Formula; Space group; System; Method; Remark; Theoretical E_gap [eV]; experiment
Pb2SnS3; P-3m1; -; hybrid DFT (HSE06); doubtful; 0.5; -
BaMg2LaCo; P4/mmm; -; DFT (r2SCAN); -; 0.0; -
Na6AsPS8; Pm; [001] axis strained by +2%, remaining dimensions unchanged; PBEsol+D3(BJ); -; 2.1; -
Ga2Hf2O7; C2/m; -; DD-RSH-CAM; -; 6.0; -
Ti3Te4; R-3m; -; hybrid DFT (HSE06); -; 0.0; -
Si6H22N2O6P2; P2_1/c; -; PBE0; -; 5.8; -
cadmium aluminum selenide (CdAl2Se4); I-4; in the unit cell of CdAl2S4; HSE06@PBE; -; 3.3; unstrained CdAl2Se4 (I-4): band gap = 2.95 eV (single crystal, 295 K, transmittance and reflectance)
RbNCO; R3m; in the unit cell of KNCO; hybrid DFT (HSE06); -; 5.8; -
Cu3SbTe4; P-43m; -; hybrid DFT (HSE06); -; 0.0; -
UPTe; P4/nmm; -; PBEsol+U; -; 0.0; -
Co2Ga2Se5; P-3m1; at 1.5 GPa; hybrid DFT (HSE06); -; 0.0; -
NiRuAl3; Cmcm; -; vdW-DF; -; 0.0; -
In2Al3As3Bi2; Imm2; -; OFR2; -; 0.0; -
CuSiO3; R3c; -; DFT (r2SCAN); -; 0.0; CuSiO3 (dehydrated dioptase, R-3): band gap = 3.52 eV (powder, 300 K, UV-VIS reflectance)
rhombohedral potassium niobate; -; ε_biax = +2% in the (10-10) plane; DFT-PBEsol; -; 2.1; -
AuPdNiGa; Pmmm; -; HSE12s; -; 0.0; -
Ge6SnSi3C6; Pm; ε_biax = -1% in the (001) plane; rSCAN; -; 0.5; -
C40 CrSi2; P6222; +1.5% biaxial strain in the (0001) plane; hybrid DFT (HSE06); -; 1.4; unstrained CrSi2 (C40, P6222): band gap = 0.35 eV (single crystal)
NbCo2Cu; I4/mmm; on the lattice of MoCo2Cu; HSE12s; -; 0.0; -
AgAl3Bi2Se2; P-4m2; pressure: 1 GPa; DFT-PBEsol; -; 0.0; -
Ba3Ag2P4; C2/m; -; HISS; -; 0.0; -
K2PdHg2Cl8; C2/m; ε_biax = -1.5% in the (100) plane; hybrid DFT (HSE06); -; 3.4; -
HfTiTa2Se2Te6; P1; -; r²SCAN+D3(BJ)-ATM; -; 0.0; -
SnPbMg2Se2Te2; P3m1; -; hybrid DFT (HSE06); -; 1.5; -